Computed values

* V₄C₃ (space group #12): r2SCAN-L calculated VBM–CBM gap 0.00 eV
* Cu₂GeS₃ (space group #44), -2.25% strain applied along the [010] axis: HSEsol (remark: doubtful) calculated VBM–CBM gap 0.70 eV; vs experiment: unstrained Cu2GeS3 (Cc): band gap = 1.59 eV (exciton photoluminescence)
* CoRh2Pt (space group I-4m2), on the lattice of RuRh2Pt: HSEsol calculated VBM–CBM gap 0.00 eV
* RbK4CuSb2 (space group R-3m): r2SCAN+D3(BJ) calculated VBM–CBM gap 1.23 eV
* 2H-SiC: DD-r2SCANH calculated VBM–CBM gap 3.48 eV; vs experiment: band gap = 3.2 eV (2H)
* La4S2TeSeH4 (space group C2/m): HSE06 hybrid DFT calculated VBM–CBM gap 2.70 eV
* SnGeS₂ (space group #6): HSE06 hybrid DFT calculated VBM–CBM gap 0.44 eV
* NaScSe2 (space group R3m): RS-DDH calculated VBM–CBM gap 2.37 eV
* Al₂In₃P₄As (space group #44): HSE06 hybrid DFT calculated VBM–CBM gap 1.95 eV
* NbTaP₂ (space group #25), (010)-plane biaxial strain: +0.75%: r2SCAN meta-GGA calculated VBM–CBM gap 0.00 eV
* V₂W₂Ge₃Si₅ (space group #99): HSEsol calculated VBM–CBM gap 0.00 eV
* ZnHg₃STe₃ (space group #160), (112̄0)-plane biaxial strain: -1.2%: HSE06 hybrid DFT calculated VBM–CBM gap 0.49 eV
* Zn₃AsCl₃ (space group #6): r2SCAN+rVV10 calculated VBM–CBM gap 1.51 eV
* Ca₂KRbSb₂ (space group #99): HSE06 hybrid DFT calculated VBM–CBM gap 2.12 eV
* VHf₃P₄ (space group #156): HISS calculated VBM–CBM gap 0.00 eV
* Hf₂Ti (space group #65): HSE06 hybrid DFT calculated VBM–CBM gap 0.00 eV
* VOCl₂Br (space group #12), using the TaOCl₂Br cell parameters: HSE06+D3(BJ) calculated VBM–CBM gap 1.84 eV
* NbPO₅ (space group #129), (100)-plane biaxial strain: +0.8%: HSE06 hybrid DFT calculated VBM–CBM gap 4.97 eV
* MgAg₂SiTe₄ (space group #121): PBE0 calculated VBM–CBM gap 2.00 eV
* Ga₃InP₂Sb₂ (space group #5): HSE06 hybrid DFT calculated VBM–CBM gap 1.23 eV
* KHS (space group #11), (001)-plane biaxial strain: -1.2%: HSE06 hybrid DFT calculated VBM–CBM gap 4.45 eV
* In₆Sr₄O₁₂Te (space group #217): HSE06 hybrid DFT calculated VBM–CBM gap 2.10 eV
* Bi₂Pb₃S₆ (space group #166), using the Pb₃Bi₂Se₆ cell parameters: HSE06 hybrid DFT calculated VBM–CBM gap 1.14 eV
* MgZnSe2 (space group R3m), -1.5% biaxial strain in the (0001) plane: PBEsol+D3 calculated VBM–CBM gap 1.59 eV
* 4H-SnS₂: HSE06+D3(BJ) calculated VBM–CBM gap 2.17 eV; vs experiment: band gap = 2.22 eV (4-layer polytype, optical absorption)
* TiZr2S3Se3 (space group P3m1): HSEsol calculated VBM–CBM gap 0.86 eV
* 1T-HfSe₂ (space group #164), -0.5% strain applied along the [0001] axis: SCAN+rVV10 calculated VBM–CBM gap 0.73 eV; vs experiment: unstrained HfSe2 (1T octahedral layered, P-3m1): band gap = 1.13 eV
* SnGaInSrO₆ (space group #146), using the SrAlInSnO₆ cell parameters: GW (G0W0 from r2SCAN) calculated VBM–CBM gap 3.76 eV
* SnSi₃ (space group #59): B1WC calculated VBM–CBM gap 0.94 eV
* CdAlSbSe (space group R3m): HSE06 hybrid DFT calculated VBM–CBM gap 1.25 eV
* Ir₄CaSrGe₄ (space group #65), (001)-plane biaxial strain: +0.5%: r2SCAN meta-GGA calculated VBM–CBM gap 0.00 eV
* SnCd₅S₄Se₂ (space group #164), using the Pb₅SnS₄Se₂ cell parameters: HSE06 hybrid DFT calculated VBM–CBM gap 0.54 eV